DFT results

| compound | space group | case | functional | remark | net spin moment [Bohr magnetons per atom] | experiment |
|---|---|---|---|---|---|---|
| Fe2Co3Ni3 | P-4m2 | -2% biaxial strain in the (001) plane | DFT (PBE) | - | 1.50 | - |
| La2AlNiO6 | No. 123 | -1% biaxial strain in the (001) plane | DFT (PBEsol) | - | 0.02 | - |
| BiRuLa2O6 | No. 146 | at 7.5 GPa | vdW-DF-C09 | - | 0.10 | - |
| MnFeCoNi | Cmmm | at 1.5 GPa | DFT-LDA | doubtful | 0.49 | MnFeCoNi (fcc, Fm-3m) at ambient pressure: saturation moment per atom 0.19 μB (as-cast, not at 0 K) |
| CuCo2Ni3 | No. 12 | - | DFT (PBEsol) | - | 0.84 | - |
| AuFeMn2O6 | No. 146 | - | DFT (PBEsol) | - | 0.10 | - |
| RbCuCrN2 | No. 115 | - | r2SCAN meta-GGA | - | 0.40 | - |
| CsCoGeO4 | No. 33 | - | PBE+U | - | 0.00 | - |
| FeCoPtNi | Pmmm | - | DFT (PBE) | - | 1.38 | Fe0.25Co0.25Ni0.25Pt0.25 (alloy, Fm-3m): saturation moment per atom 1.456 μB (50 K, isothermal magnetization curve) |
| Fe4Ni3 | No. 71 | -3.6% biaxial strain in the (001) plane | DFT (PBEsol) | - | 1.65 | - |
| Hf2Nb2CrN5 | No. 139 | -1.2% biaxial strain in the (001) plane | r2SCAN meta-GGA | - | 0.26 | - |
| copper(II) gallate | No. 227 | on the lattice of MnGa2O4 | DFT (PBE) | - | 0.00 | - |
| VNbSe4 | No. 187 | +0.8% biaxial strain in the (0001) plane | vdW-DF-cx | - | 0.14 | - |
| CCTO (CCTO) | - | +1.5% biaxial strain in the (111) plane | DFT (PBEsol) | - | 0.15 | - |
| H2InCrO4 | Pm | - | DFT (PBE) | - | 0.38 | - |
| Mg2CoO3 | No. 71 | - | r2SCAN meta-GGA | - | 0.00 | - |
| NbCoNiAl | P4mm | - | DFT (PBEsol) | - | 0.00 | - |
| SrMnBi2 | I-4m2 | +1.5% uniaxial strain along [110] | DFT (PBEsol) | - | 0.00 | - |
| Mn2PCl | No. 99 | on the lattice of Mn2AsCl | TPSS | - | 0.00 | - |
| cesium manganese trichloride | No. 166 | - | WC | not the ground state | 1.00 | - |
| LaRu3Pb2 | No. 191 | - | r2SCAN meta-GGA | - | 0.32 | - |
| V3Mn3Sn2 | No. 38 | +0.8% biaxial strain in the (001) plane | DFT-LDA | doubtful | 0.41 | - |
| Fe5Co3 | Im-3m | - | DFT (PBEsol) | - | 2.28 | - |
| Mo3Mn3IrCo | Pm | on the lattice of Mo3Mn3IrPt | DFT (PBE) | doubtful | 0.64 | - |